First-principles data

[r2SCAN meta-GGA] YTiTa2O8 (P2): maximum site-projected spin moment = 0.852 μB, median energy of optical excitations = 7.258 eV
[r2SCAN meta-GGA] Ag2Cr2TiSe6 (P-31m): maximum site-projected spin moment = 2.864 μB
[r2SCAN meta-GGA] Ti2SiCrC4 (P3m1): maximum site-projected spin moment = 2.256 μB
[r2SCAN meta-GGA] FeBr3 (R-3) (remark: not the ground state): maximum site-projected spin moment = 3.904 μB; vs experimental value: ordered moment 4.9 μB (single crystal, for Fe, 4.8 K, single-crystal neutron diffraction)